compound	symmetry	case	measured	theory	remark	result
InAuNiSn	P3m1	-	-	MACE-MPA-0 (machine-learned potential)	-	elastic stiffness constant C44 37.34 GPa; isotropic Poisson ratio (VRH) 0.337; v_L (polycrystal) 3.520 km s⁻¹; speed of sound (shear waves, polycrystal) 1.744 km s⁻¹; elastic Debye temperature θ_D 213.4 K
CdHgSeTe	P3m1	-	-	DFT-PBE	without LO-TO splitting	highest Γ-point phonon frequency 162 cm⁻¹
Co6Pd	C2/m	-2% biaxial strain in the (100) plane	-	PET-OMat-S (machine-learned potential)	-	mean atomic volume 11.3 A^3/atom
Ca2SnTiO6	P4/mmm	-	-	AM05	-	lowest Γ-point phonon frequency excluding acoustic modes (imaginary reported as negative) -164.1 cm⁻¹
Pb2TiSnO6	I4mm	-1% uniaxial strain along [100]	-	SevenNet-l3i5 (machine-learned potential)	-	energy difference ΔE with respect to the unstrained lattice 0.818 meV atom⁻¹; σ (uniaxial, tension positive) -1.936 GPa
zircon (ZrSiO4)	-	-	static permittivity 12 (tetragonal)	DFT-PBEsol	-	static dielectric constant 12.6
rock-salt MgSe	Fm-3m	+1.5% uniaxial strain along [110]	unstrained MgSe (rock salt, Fm-3m): refractive index 2.44 (at 589 nm); unstrained MgSe (rock-salt, Fm-3m): electronic permittivity 5.95	DFT-PBE	-	lowest Γ-point phonon frequency excluding acoustic modes (imaginary reported as negative) 160.3 cm⁻¹; mean clamped-ion dielectric constant 6.631; directionally averaged long-wavelength refractive index 2.575
hexagonal GaS	-	-	band gap 2.53 eV	LDA (VWN)	-	theoretical band gap 1.41 eV
NaScO2	I4_1/amd	-	-	DFT-PBEsol	-	m_h* (harmonic average over directions) 1.375 m₀
Ti2CGe MAX phase	P6_3/mmc	+1% uniaxial strain along [0001]	-	DFT (LDA)	doubtful	DOS within ~0.2 eV of E_F 0.415 states/eV per atom
PbSi	I-4m2	-	-	MACE-MPA-0 (machine-learned potential)	-	mean atomic volume 24.7 A^3/atom
InAlSb2	P-4m2	+1.6% uniaxial strain along [001]	-	DFT-PBEsol	-	lowest Γ-point phonon frequency excluding acoustic modes (imaginary reported as negative) 47.88 cm⁻¹
ordered Hf0.5Zr0.5N	P4/mmm	at 6 GPa	-	DFT-PBEsol	-	mean atomic volume 11.3 A^3/atom
rutile TiO2	P42/mnm	at 3 GPa	TiO2 (P42/mnm) at ambient pressure: volume 10.39 Å³/atom (diffraction)	DFT-PBEsol	-	mean atomic volume 10.2 A^3/atom
NbTaC2	P4/mmm	-	-	optB86b-vdW	-	lowest Γ-point phonon frequency excluding acoustic modes (imaginary reported as negative) 177.3 cm⁻¹
Ag2PbGeO4	Ama2	-	-	optB88-vdW	doubtful: it includes the strain energy of another functional's geometry	formation energy per atom -1.07 eV atom⁻¹
YSc2AlN4	I4/mmm	-	-	vdW-DF	-	effective mass of electrons 0.28 m₀
fcc Ir	Fm-3m	-	shear modulus 214 GPa, Young's modulus 524 GPa (annealed), C11 600 GPa (single crystal, 294 K), C12 242 GPa (single crystal, 300 K)	r2SCAN+rVV10	-	DOS within ~0.2 eV of E_F 0.873 states/eV per atom; ⟨v_F⟩ 8.217 10⁵ m/s; G_H 250.1 GPa; Hill-averaged Young's modulus 618.1 GPa; elastic stiffness constant C11 656.7 GPa; elastic stiffness constant C12 256.1 GPa
AlB3As4	Imm2	at 4.5 GPa	-	GFN1-xTB (tight binding)	-	theoretical band gap 0.00 eV
PtNiSi2	Pmc2_1	-	-	DFT-PBEsol	-	DOS at the Fermi level 0.240 states/eV per atom
WReTe4	P-6m2	at 4 GPa	-	rev-vdW-DF2	-	cell length a 3.495 Å; c-axis length 13.31 Å; theoretical density 10.38 g/cm3; nearest-neighbor distance averaged over all atoms 2.704 Å; ⟨d⟩ from the W site to its 6 NNs 2.721 Å
Si2N2O	Cmc2_1	-2.4% biaxial strain in the (001) plane, other dimensions held	-	DFT-r2SCAN	-	theoretical band gap 6.08 eV
alpha-CdSO4	-	-	-	SevenNet-l3i5 (machine-learned potential)	-	G_H 22.05 GPa; Hill-averaged Young's modulus 58.04 GPa
CoGa2	P4/mmm	-	-	DFT-PBEsol	-	bulk modulus B 130 GPa